GW (G0W0@HSE06) predicts that NiAs-type magnesium telluride has a computed Eg of 1.9 eV. As measured, MgTe (phase not stated) has a band gap of 3.5 eV (approximate).

r2SCAN-L gives Cu5Ge (space group R32, no. 155) (+1.6% biaxial strain in the (0001) plane) a computed Eg of 0.0 eV.

PBEsol0 gives BaLuCuSe3 (space group Cmcm) a computed Eg of 2.3 eV.

M08-SO predicts that C2CaN2SSe (space group P-1, no. 2) has a computed Eg of 6.4 eV.

HSE06 predicts that SrCoF6 (space group R-3m) (+1.5% uniaxial strain along [1-100]) (remark: doubtful: a missing or small moment may come from starting with too little spin, or none) has a computed Eg of 3.1 eV.

HISS+SOC gives I4InK2Na (space group P2/m, no. 10) (+1.5% uniaxial strain along [010]) a computed Eg of 3.6 eV.

HSE06 gives Cd2MgSe4Zn (space group Cm, no. 8) a computed Eg of 2.0 eV.

HSE06 gives Sn2GePb5 (space group Pm) (+3% biaxial strain in the (001) plane) a computed Eg of 0.0 eV.

r2SCAN+D3(BJ) predicts that As4Se3 (space group R-3m) (at 6 GPa) has a computed Eg of 0.0 eV.

PBEsol predicts that F6InMnV (space group P312, no. 149) has a computed Eg of 0.0 eV.

HSE06 predicts that AsGa2In2Sb3 (space group P-4m2, no. 115) has a computed Eg of 0.3 eV.

v2-sregTM gives Fe2MnSi (space group Fm-3m, no. 225) (+1.2% shear strain between [110] and [001]) a computed Eg of 0.0 eV.

r2SCAN50 predicts that Cd2SnSe4 (space group I-42m) has a computed Eg of 4.3 eV.

HSE06 gives CaSc2Te3 (space group P-3m1, no. 164) (on the lattice of CaY2Te3) a computed Eg of 0.0 eV.

PBEsol gives La4N2S3 (space group C2/c, no. 15) (-3% uniaxial strain along [010]) a computed Eg of 1.6 eV.

optB86b-vdW gives Cl5Cs2FKPd (space group Cm, no. 8) a computed Eg of 0.0 eV.

optPBE-vdW gives Ba4CuZn (space group P4/mmm, no. 123) a computed Eg of 0.0 eV.

HSE06 predicts that FrAgF5 (space group C2/m) (-1% biaxial strain in the (010) plane) has a computed Eg of 0.0 eV.

HSE06 predicts that AgAl2CuTe4 (space group I-42m, no. 121) has a computed Eg of 1.5 eV.

HSE06 gives Ag2Br2HgI2 (space group P1, no. 1) (+1.5% biaxial strain in the (010) plane) a computed Eg of 2.3 eV.

HSE06 predicts that AlAu2Ta (space group P6_3/mmc, no. 194) has a computed Eg of 0.0 eV.

HSE06 gives SrZrSi2O7 (space group C2) a computed Eg of 6.5 eV.

optB88-vdW gives AuCu2PS4 (space group I-42m) a computed Eg of 0.7 eV.

HSE06 gives BiGaGe2Te5 (space group Cm, no. 8) (on the lattice of Ge2BiSbTe5) a computed Eg of 0.6 eV.

HSE06 gives ZnSnSb2 (space group I-42d) a computed Eg of 0.5 eV. Measurements on ZnSnSb2 (I-42d) find a band gap of 0.4 eV (chalcopyrite).

HSE06+D3 predicts that F3H2P (space group Cmcm, no. 63) (at 2 GPa) has a computed Eg of 8.4 eV.

DSH gives In2N4ScY (space group R-3m, no. 166) a computed Eg of 3.1 eV.

GW (G0W0@HSE06) gives wurtzite aluminium arsenide (+2.4% uniaxial strain along [0001], other dimensions held) a computed Eg of 2.5 eV. As measured, unstrained AlAs (phase not stated) has a band gap of 2.2 eV (at 0 or 4 K).

mBEEF predicts that ordered CaS0.5Te0.5 (space group R3m, no. 160) has a computed Eg of 3.2 eV.

rVV10 gives MoNb3S8 (space group R3m, no. 160) (+3% biaxial strain in the (0001) plane, other dimensions held) a computed Eg of 0.0 eV.

TASK predicts that CdSe6Zn5 (space group P-4m2, no. 115) has a computed Eg of 2.6 eV. As measured, CdSe6Zn5 (alloy, F-43m) has a band gap of 2.43 eV (295 K, free-exciton photoluminescence).

HSE06 gives Sc2B2O4SeS (space group Cm) a computed Eg of 2.8 eV.